- V4ZnGe2Si (space group I4/mcm), (001) surface: RPBE RPBE ΔE_ads(*H) -0.58 eV
- Lu4Pd3 (space group P-3): DFT (r2SCAN) heat of formation -0.73 eV/atom
- lithium hydroxide (space group P4/nmm): DFT (r2SCAN) ion-clamped dielectric constant (r²SCAN) 2.23
- WS2, doped with 10^20.6 cm⁻³ Ta, grown at 1100 °C with anion share 0.3 and 10^−3.5 bar of hydrogen, annealed at 425 °C: VASP (PBEsol) (remark: hydrogen from H2 or its compound with the anion, whichever gives it the lower chemical potential; an upper limit) base-10 logarithm of the compensating charge per cubic centimeter 12
- MoS₂ co-doped with 10^20.68 cm⁻³ Nb and 10^20.6 cm⁻³ Re and grown at 900 °C with an anion share of 0.75: VASP (PBEsol) log10 of the hole concentration in cm⁻³ 19.91, log10 of the solubility limit in cm⁻³ 21.02, chemical-potential supersaturation -0.470 eV
- YZr₂Ta₃W₄ (space group P4/mmm): DFT (r2SCAN) cell volume per atom 19.8 Å^3/atom
- CsSn₂Br₄Cl (space group I4/mcm): hybrid DFT (HSE06) computed direct gap Eg^dir 3.61 eV
- Zn₄SiTe₆ (space group P2₁): r²SCAN+rVV10 crystallographic density Dx 5.47 g cm⁻³, E_compound − E_competing phases 19 meV/atom, E_coh per atom 2.81 eV/atom
- BaNd₂PdO₅ (space group P4/mbm): DFT (r2SCAN) cell volume per atom 15.0 Å^3/atom; vs expt.: volume 14.88 Å³/atom (diffraction)
- aluminum-doped 4H-SiC with a doping concentration of 10^18.4 cm⁻³, grown at 2150 °C and anion share 1: our DFT code (r²SCAN) log10 of the hole concentration in cm⁻³ 17.75, base-10 logarithm of the compensating charge per cubic centimeter 13.57, chemical-potential supersaturation -1.74 eV
- InGaS₃ (space group P1̄), Hᵢ center: the study of a defect (r²SCAN, against HSE06's band edges) defect formation energy at mid-gap under the most favorable growth conditions 0.97 eV
- cesium nonachlorodithallate(III) (space group P3̄m1), Hᵢ center: r²SCAN+rVV10, against HSE06's band edges Hi acceptor level above the VBM 1.86 eV
- Li2CaO2 (space group P-3m1): DFT (r2SCAN) heat of formation -2.46 eV/atom
- Ag2TaSbO6 (space group R-3), (11-23) surface: r²SCAN+rVV10 (remark: may be polar) γ_surf 1.47 J m-2
- Si: the Si(001) surface with 3 Ge and 1 Si added, structure bf2227: our DFT code (PBEsol) net change in energy since the start -0.34 eV
- YNi (space group Pm3̄m): DFT (r2SCAN) net spin moment 0.00 μB/atom
- As4XeKrO6 (space group F-43m): vdW-DF3-opt2 net spin moment 0.00 μB/atom
- CrTeBr (space group Pmmn): r²SCAN+rVV10 exfoliation energy per unit area 17.0 meV/Å²
- CuPtSbS₂ (space group Cmc2₁): DFT (r2SCAN) cell volume per atom 19.1 Å^3/atom
- RbNb(BO₃)₂ (space group R3̄m): DFT (r2SCAN) stabilization energy due to electron self-trapping 0.23 eV, energy of the self-trapped electron level below the conduction band edge 0.95 eV, Nb-centered electron polaron level depth 0.95 eV
- HfO2: monoclinic HfO2 with 1 Mg and 1 O added, in charge state +2, structure b75328: our DFT code (PBEsol) net change in energy since the start 1.68 eV
- Zn2Ga2S5 (space group P-4): an optimally tuned hybrid (PBE-based, with a spin-orbit correction) computed Eg^dir − Eg (optimally tuned hybrid) 0.00 eV
- (101̄0) Nd₂MgN₂Se surface (space group P6₃/mmc): DFT (r2SCAN) γ_surf 0.80 J m-2
- rock-salt tantalum carbide (space group Fm3̄m): DFT (PBE) net spin moment 0.00 μB/atom
- ThZnPN (space group R-3m), (0001) surface: HSE06, with the vacuum from r²SCAN+rVV10 ionisation energy calculated with HSE06 5.03 eV, HSE06 electron affinity 3.20 eV
- ScOsSi (space group Pnma): DFT (r2SCAN) computed bandgap energy 0.00 eV
- Sr₄Al₆O₁₂Te sodalite: DFT (r2SCAN) crystallographic density Dx 3.33 g cm⁻³, E_compound − E_competing phases -14 meV/atom, E_coh per atom 6.06 eV/atom
- Y2AcPd (space group Pnma): DFT (r2SCAN) largest local moment 0.09 μ_B, Js 0.08 T, magnitude of the spin polarisation of the Fermi-level density of states 24 %
- TiN/2.57 nm HfO₂/0.4 nm SiO₂ (cap plane: 2 Al + 1 Zr, O-plane vacancies: 3, contact-plane vacancies: 4): PBEsol rigid separation work of separation per unit area 7.73 J m-2
- NdNi2As2 (space group P4/nmm): DFT (PBEsol) heat of formation -0.88 eV/atom
- GaAs, doped with 10^17.7 cm⁻³ Ge, grown at 900 °C with anion share 0: HSE (33% exact exchange) defect energies in mass action log10 of the hole concentration in cm⁻³ 17.54, base-10 logarithm of the compensating charge per cubic centimeter 13.45, log10 of the solubility limit in cm⁻³ 19.94, chemical-potential supersaturation -0.931 eV
- KCa₂PdH₅ (space group I4/mcm): DFT (r2SCAN) heat of formation -0.53 eV/atom